MnI2 (P-3m1), at 4 GPa by r²SCAN (remark: not the ground state) => magnetization M 1.67 μB per atom
rock-salt SnSb (Fm-3m), +2% uniaxial strain along [111] by MACE-MPA-0 (machine-learned potential) => average volume per atom 29.5 Å^3/atom; vs measured: unstrained SnSb (Fm-3m): volume = 28.79 Å³/atom (diffraction)
rhombohedral ZnMgNI (R3m) by SCAN (remark: doubtful: it includes the strain energy of another functional's geometry) => E_f -0.39 eV atom⁻¹
rhombohedral SnZn₂SiO₆ (R3) by PBE => mass density 5.846 g/cm³, average distance from each atom to its closest neighbor 1.890 Å, lattice constant a 5.132 Å, length of lattice vector c 13.96 Å, average Sn-site bond length (6 nearest neighbors) 2.083 Å
WMoS2Se2 (P3m1), +0.5% biaxial strain in the (0001) plane by GLLB-SC => calculated smallest direct gap 1.677 eV; vs measured: WMoS2Se2 (alloy, P63/mmc): optical gap = 1.74 eV (nanostructure, UV-Vis absorbance)
trigonal PdK₂C₂ (P3̄m1) by MACE-MPA-0 (machine-learned potential) => average volume per atom 24.3 Å^3/atom
Tl3Cl2Br (P-6m2) by PBE (remark: without LO-TO splitting) => highest phonon wavenumber at q = 0 (without LO–TO splitting) 152 cm-1
trigonal Mg₂HgSeTe₂ (P3m1) by SevenNet-l3i5 (machine-learned potential) => wavenumber of the lowest-lying optical phonon at the Brillouin zone centre (negative if imaginary) 26.24 cm-1